cubic elemental iron [Fm3̄m, No. 225] by PW91 (remark: doubtful) → Poisson's ratio (Hill average) 0.306, longitudinal speed of sound in a polycrystal 7.340 km/s, transverse speed of sound in a polycrystal 3.879 km/s, elastic Debye temperature 594.1 K; vs measured: Fe (Im-3m): Poisson's ratio = 0.29 (polycrystal, 295 K), longitudinal speed of sound = 5900 m/s (298 K), transverse speed of sound = 3230 m/s (from measured elastic properties), Debye temperature = 464 K (300 K, from elastic constants)